PBE gives ordered TiSi0.5Ge0.5 (space group Pmmm) (at 15 GPa) a longest center-to-vertex distance in the Si coordination polyhedron of 2.802 Å and a volumetric change of -9.796 %.

PBE gives gamma-CuTi (space group P4/nmm) (+0.5% biaxial strain in the (100) plane) (remark: doubtful: it includes the strain energy of another functional's geometry) a strain energy of -1.642 meV per atom.

HSE06 gives ZrPbO3 (space group P4mm) (remark: doubtful: it includes the strain energy of another functional's geometry) a total-energy difference E − E_Pm-3m of -49.30 meV per atom.

PBE predicts that a free-standing 2D crystal of MoSeTe has a lowest Γ-point phonon frequency excluding acoustic modes (imaginary reported as negative) of 133.1 cm-1.

PET-OMAD-S (machine-learned potential) predicts that Cs2Sn2Cl3Br3 (space group P-4m2) has a mean atomic volume of 35.8 Å^3/atom.

PBE predicts that WHfN2 (space group P-6m2) has a density of electronic states g(E) within roughly 0.2 eV on either side of the Fermi level of 0.177 states/eV per atom and a ⟨vF⟩ of 2.660 10⁵ m/s.

MACE-MPA-0 (machine-learned potential) gives NiPdFeMn (space group P3m1) a mean atomic volume of 12.5 Å^3/atom.

SevenNet-l3i5 (machine-learned potential) gives TiZrPb2O6 (space group I4mm) a total-energy difference E − E_P4/mmm of -46.40 meV per atom.

HSE06@PBE predicts that Mo2S3Se (space group P-3m1) has a calculated lowest direct band-gap energy E_dir of 2.204 eV.

PBEsol predicts that Li2BC2 (space group I4/mmm) (on the lattice of Ga2BC2) has a calculated bandgap energy of 0.00 eV.

SevenNet-l3i5 (machine-learned potential) predicts that Na2KAsO4 (space group I-42m) has a lowest Γ-point phonon frequency excluding acoustic modes (imaginary reported as negative) of 93.11 cm-1.

LDA gives Li2AgBi (space group P4/mmm) (P4/mmm order with 33% unlike pairs) (remark: doubtful) a density of electronic states g(E) within roughly 0.4 eV on either side of the Fermi level of 0.239 states/eV per atom and an energy relative to the Fm-3m ordering of 79.86 meV per atom.

Experimentally, Bi2Pt (Pa-3) has a volume of 25.08 Å³/atom (diffraction). PBEsol gives pyrite-type Bi2Pt a mean atomic volume of 25.3 Å^3/atom.

PBE0@PBE gives WBi2O6 (space group Aea2) a calculated bandgap energy of 3.83 eV.

PBE+D3(BJ) gives GaB3N3As (space group Pmm2) a mean atomic volume of 17.8 Å^3/atom.

r²SCAN predicts that GePbCSn (space group P3m1) (+3% biaxial strain in the (0001) plane) (remark: doubtful) has a ⟨vF⟩ of 3.407 10⁵ m/s.